First-principles data

## ZnO (zinc oxide) [P4_2/mcm]
r²SCAN results
theoretical energy gap: 1.15 eV
observed: ZnO (P63mc): band gap 3.34 eV

## GeP2 [Pnma]
r²SCAN results
bulk elastic modulus: 23 GPa

## Ca3Mg2FeC6O18 [P-1]
r2SCAN+U results
cell volume per atom: 10.8 Å^3/atom

## Ca2CoRh4B4 (calcium cobalt rhodium boride) [Fmmm]
r²SCAN results
bulk elastic modulus: 168 GPa

## AuGe2O3(BO3) [Pnna]
r²SCAN results
magnetization M: 0.00 μ_B/atom

## Cs2AuSn intermetallic [I-42m], (110) facet
r²SCAN results
specific surface energy: 0.09 J/m^2

## BaLaTaO5 (barium lanthanum tantalum oxide) [P2_1/c]
r²SCAN results
theoretical minimum direct band gap: 4.57 eV

## Bi2CuAlS5 [Cmc21]
r2SCAN+rVV10 results
cell volume per atom: 22.0 Å^3/atom

## CoTi2Se4 [C2/m]
r²SCAN results
E_form: -1.09 eV per atom

## Mn2CoPd2 [I4/mmm]
r²SCAN results
bulk elastic modulus: 150 GPa

## InMo3F12 (indium molybdenum fluoride) [R-3]
r²SCAN results
remark: the magnetic order is undecided
magnetization M: 0.19 μ_B/atom

## Os2TaIn intermetallic [Fm-3m]
r²SCAN results
ρ: 17.37 g cm⁻³
energy above the convex hull of competing phases: 70 meV/atom
atomization energy per atom: 6.80 eV per atom

## GeMoO5 [Ima2]
r²SCAN results
cell volume per atom: 13.8 Å^3/atom

## YMn2Fe3 intermetallic [P6mm]
r²SCAN results
cell volume per atom: 15.7 Å^3/atom

## AlZr2Se6 (aluminum zirconium selenide) [R-3m]
r2SCAN+rVV10 results
E_form: -1.29 eV per atom

## NbMn2C2 (niobium manganese carbide) [R-3m], (01-18) facet
r²SCAN results
specific surface energy: 1.75 J/m^2

## Bi2Sb2Se3 [R-3m]
r2SCAN+D4 results
E_form: -0.31 eV per atom

## CoP2 [Pa-3]
a Pourbaix diagram (r2SCAN, with tabulated energies of ions and oxides) results
maximum fraction of atoms other than O and H dissolved or released as gas at pH 0 between −0.2 and 0.2 V: 100 %
Pilling–Bedworth ratio for the O-containing solids formed at the material's least stable point from −0.2 to 0.2 V at pH 0: 0.00
highest energy above the Pourbaix hull at pH 0 for potentials from −0.2 to 0.2 V: 2.39 eV per atom

## ZnFeOCl3 [P21]
r2SCAN+U+rVV10 results
ρ: 2.95 g cm⁻³
energy above the convex hull of competing phases: 82 meV/atom

## NiSe4 (nickel selenide) [P2_1]
r2SCAN+rVV10 results
magnetization M: 0.00 μ_B/atom

## FeBe3 intermetallic [Pm-3m]
r²SCAN results
magnetization M: 0.43 μ_B/atom

## Sc4B [R-3m]
r²SCAN results
theoretical energy gap: 0.00 eV

## Cu3VS3 (copper vanadium sulfide) [R3]
a learned potential, on a structure that the potential relaxed and DFT didn't results
volume after relaxation with a machine-learning interatomic potential instead of DFT: 15.64 Å^3/atom
MLIP formation energy (MLIP-relaxed structure, no DFT relaxation): -0.492 eV per atom
machine-learned force field energy above the hull of competing phases (MLFF-optimised geometry, not optimised by DFT): 105 meV/atom

## ScTiVN3 (scandium titanium vanadium nitride) [Imm2]
r²SCAN results
bulk elastic modulus: 249 GPa